DFT results

[HISS] Ca2PdZn2 in Immm: lowest optical phonon at the zone centre (negative if imaginary) = 76.24 cm⁻¹
[r2SCAN] InGaPSb in R3m, with the lattice vectors of InAlPSb: mean distance to the nearest neighbour = 2.579 Å, mean distance from the Ga site to its 4 nearest neighbours = 2.601 Å
[PBEsol] Cu2HfP2 in P-3m1: lowest optical phonon at the zone centre (negative if imaginary) = 114.4 cm⁻¹
[PBEsol] YTi2Mn3 in P4/mmm: lattice constant a = 3.070 Å, lattice constant c = 9.451 Å, density = 6.513 g/cm³, mean distance to the nearest neighbour = 2.607 Å
[r2SCAN] NaYSeTe in I212121, -1.6% biaxial strain in the (001) plane: longest distance from Te to its first shell of neighbours = 3.116 Å, strain normal to the (001) plane = 5.913 %
[HSE06] CsK3Te2 in P-4m2: calculated band gap = 2.62 eV
[PET-OMat-S (machine-learned potential)] AlB2-type ScZn2, biaxial ε∥ = -1%, (0001) plane: energy relative to the unstrained cell = 1.842 meV/atom, mean in-plane stress, positive in tension = -1.761 GPa
[r2SCAN] Cs2TeF4Cl2 in I4/mmm (remark: without LO-TO splitting): highest zone-center phonon frequency = 485 cm⁻¹
[r²SCAN+D3(BJ)] cesium dititanate (Cs2Ti2O5) in C2/m: static dielectric constant = 10.9
[HSE06] CdBe5S4Te2 in P3m1: calculated smallest direct gap = 2.075 eV, hole mass (harmonic mean over directions) = 0.355 m_e
[r2SCAN] ZnHg2Cu3 in P-3m1: density = 12.13 g/cm³, mean distance to the nearest neighbour = 2.637 Å, lattice constant a = 4.364 Å, lattice constant c = 5.456 Å, mean distance from the Zn site to its 14 nearest neighbours = 2.851 Å
[PBEsol] D022 vanadium trialuminide (remark: without LO-TO splitting): highest zone-center phonon frequency = 392 cm⁻¹
[WC] Sr2CoAuP2 in P-6m2: volume = 21.3 Å³ per atom
[r2SCAN] NbW3Ti2C3 in P3m1: resistivity from phonons at 300 K (in the basal plane) = 32.08 μΩ cm, resistivity from phonons at 300 K (along c) = 29.31 μΩ cm, electron-phonon coupling constant λ = 0.427, electrons' mean free path at 300 K = 6.480 nm
[rev-vdW-DF2] GeSiC2 in P-6m2, +1.5% uniaxial strain parallel to [1-100] (remark: doubtful: two programs disagree under rev-vdW-DF2): lattice thermal conductivity along the c axis at 300 K = 1.732 W/(m K)
[PBEsol] ZrRh2Ga in Immm: density of states within about 0.4 eV of the Fermi level = 0.314 states/eV per atom, highest zone-centre vibration of the computed cell = 226.4 cm⁻¹
[SevenNet-0 (machine-learned potential)] Fe6ZnGe in P4/mmm, biaxial ε∥ = +1.6%, (001) plane: lowest optical phonon at the zone centre (negative if imaginary) = 57.22 cm⁻¹
[HSE06+D3] Zr2PtS6 in P-3m1, +1% uniaxial strain along [1-100]: volume = 21.7 Å³ per atom
[r²SCAN+SOC] Zn5GaSn in P4/mmm: formation energy = 0.17 eV per atom
[HSE06] VIr3 in Pm-3m, under 6 GPa pressure (remark: without LO-TO splitting): highest zone-center phonon frequency = 201 cm⁻¹
[PET-OMat-S+D3(BJ) (machine-learned potential)] Sr5Se4Te in Immm: volume = 31.3 Å³ per atom
[BLYP] BaLa in P-6m2, with the lattice vectors of BaSr: density of states within about 0.2 eV of the Fermi level = 2.095 states/eV per atom, mean Fermi velocity = 1.813 10⁵ m/s, Drude plasma energy (mean over directions) = 2.318 eV, Drude plasma energy (in the basal plane) = 2.346 eV, resistivity times mean free path, ρλ (mean over directions) = 18.84 10⁻¹⁶ Ω m², resistivity times mean free path, ρλ (in the basal plane) = 19.91 10⁻¹⁶ Ω m²
[r2SCAN] Sr2CuO2Se in P4/mmm: lattice constant a = 3.911 Å, lattice constant c = 6.954 Å, density = 5.461 g/cm³, mean distance to the nearest neighbour = 2.387 Å, mean distance from Sr to its 4 nearest neighbours = 2.581 Å
[PBEsol] molybdenum diarsenide (MoAs2) in Fd-3m: volume = 51.5 Å³ per atom [lab value: MoAs2 (C2): volume 16.77 Å³/atom (diffraction)]
[r²SCAN+D3(BJ)] Mg3Ga3Si2TaO14 in P321: lowest optical phonon at the zone centre (negative if imaginary) = -152.6 cm⁻¹, mean electronic relative permittivity = 3.320, long-wavelength refractive index (mean over directions) = 1.822, birefringence (extraordinary less ordinary index) = 0.080
[rigid-ion Morse (force field)] Mg2Si2GeO8 in C2: lowest optical phonon at the zone centre (negative if imaginary) = 146.5 cm⁻¹
[r2SCAN] MgZn4S5 in R3m: mean electron effective mass = 0.21 electron masses
[PBEsol] GaSnIO6 in P312: elastic Debye temperature = 384.4 K
[r²SCANh] MgSiPAs in I212121: calculated smallest direct gap = 2.015 eV
[PET-OMAD-S (machine-learned potential)] Sn2GeSi7 in Imm2: shear modulus (Hill average) = 35.66 GPa, Young's modulus (Hill average) = 91.90 GPa, Poisson's ratio (Hill average) = 0.288, Vickers hardness (empirical estimate) = 5.385 GPa, longitudinal speed of sound in a polycrystal = 5.701 km/s, transverse speed of sound in a polycrystal = 3.108 km/s
[r2SCAN] KSnH in Ama2, -1% biaxial strain in the (001) plane: volume = 27.4 Å³ per atom
[HSE06+D3(BJ)] Bi2S2Se in R-3m, +1.6% uniaxial strain along [1-100]: calculated band gap = 1.17 eV